First-principles data

CuO in P42/mmc; DFT (PBEsol) (remark: without LO-TO splitting); maximum zone-center phonon frequency (no LO-TO splitting) 542 cm⁻¹ [expt.: CuO (monoclinic (tenorite), C2/c): highest zone-centre phonon 625 cm⁻¹ (powder, 300 K, Raman spectroscopy)]
Cu$_2$NBr in P-4m2; SevenNet-l3i5 (machine-learned potential) (remark: without LO-TO splitting); maximum zone-center phonon frequency (no LO-TO splitting) 526 cm⁻¹
tetragonal perovskite lead titanate, +1.6% [110] uniaxial strain; PET-OMat-S+D3(BJ) (machine-learned potential) (remark: without LO-TO splitting); maximum zone-center phonon frequency (no LO-TO splitting) 641 cm⁻¹ [expt.: unstrained PbTiO3 (tetragonal perovskite, P4mm): highest zone-centre phonon 626.8 cm⁻¹ (ceramic, 300 K, unpolarised Raman)]
Na$_2$InSn in F-43m; SevenNet-l3i5 (machine-learned potential) (remark: without LO-TO splitting); maximum zone-center phonon frequency (no LO-TO splitting) 135 cm⁻¹